When cubic antiperovskite OSnSr<sub>3</sub> (uniaxial strain ∥ [110]: -3%) is calculated with PET-MAD-S 1.6 (machine-learned potential), the lowest optical-branch frequency at the BZ center (negative for an imaginary mode) is 86.50 1/cm.
We ran DFT (PBE) on In<sub>3</sub>N<sub>4</sub>Y [C2/m, no. 12] and found that its mean bond length between the In site and its 6 nearest neighbours is 2.373 Å.
When novgorodovaite (CaCH<sub>2</sub>O<sub>3</sub>Cl) (-1% equibiaxial strain in (001)) is calculated with r2SCAN meta-GGA, the first-shell C bond distance (max.) is 1.259 Å and the relative change in the (001) interplanar spacing is 0.840 %.
We ran HSE06@PBE on Hf2ZrSe6 [P-3m1] and found that its computed energy band gap is 0.96 eV.
When Ga<sub>2</sub>InO<sub>6</sub>Sc [P-3m1, no. 164] is calculated with DFT (PBE), the computed energy band gap is 2.22 eV.
When Co<sub>2</sub>Pd [P-3m1, no. 164] is calculated with PET-OMat-S (machine-learned potential) (remark: without LO-TO splitting), the highest phonon wavenumber at q = 0 (without LO–TO splitting) is 282 1/cm.
We ran DFT (PBE) on HfO<sub>4</sub>V [Pc, no. 7] and found that its formation enthalpy is -2.91 eV atom⁻¹.
When NiZn [P-6m2, no. 187] is calculated with DFT (PBEsol) (remark: doubtful), the mean Fermi speed is 4.278 10⁵ m/s.
When cubic BaO<sub>3</sub>Zr (at a pressure of 5 GPa) is calculated with GW (G0W0 from PBE), the computed minimum direct energy gap is 4.920 eV. In the lab, BaO3Zr (cubic perovskite, Pm-3m) at ambient pressure shows a smallest direct gap of 4.89 eV (UV-visible transmittance).
We ran DFT-LDA on KScAg4O4 [I-4m2] (at 20 GPa) (remark: doubtful) and found that its hole effective mass (harmonic mean over directions) is 1.433 m_0.
When Ga<sub>4</sub>S<sub>2</sub>SeTe [P3m1, no. 156] (+1.6% equibiaxial strain in (0001)) is calculated with PBE+D3(BJ), the strain energy E<sub>s</sub> is 3.900 meV per atom and the half-trace of the in-plane stress tensor (compression negative) is 1.657 GPa.
We ran r2SCAN meta-GGA on Mo<sub>2</sub>O<sub>12</sub>ReW [Imm2, no. 44] (remark: doubtful: it includes the strain energy of another functional's geometry) and found that its formation enthalpy is -2.01 eV atom⁻¹.
We ran DFT (PBE) on TlAlH4 [I4/mcm] and found that its density ρ is 5.367 g/cc, its average nearest-neighbor distance is 1.914 Å, its cell length a is 4.897 Å, its unit-cell edge length c is 12.15 Å and its avg. 1NN shell distance (H site) is 1.753 Å.
We ran DFT (PBE) on SiSn<sub>3</sub> [R3m, no. 160] and found that its cell length a is 4.491 Å, its unit-cell edge length c is 22.13 Å, its density ρ is 4.952 g/cc and its average nearest-neighbor distance is 2.693 Å.
We ran PET-OMat-S (machine-learned potential) on delta-CW (remark: without LO-TO splitting) and found that its highest phonon wavenumber at q = 0 (without LO–TO splitting) is 613 1/cm.
When Ge<sub>2</sub>Pt<sub>2</sub>Th [P4/nmm, no. 129] (-1% equibiaxial strain in (001)) is calculated with r2SCAN+D3(BJ) (remark: doubtful), the strain energy E<sub>s</sub> is 1.991 meV per atom.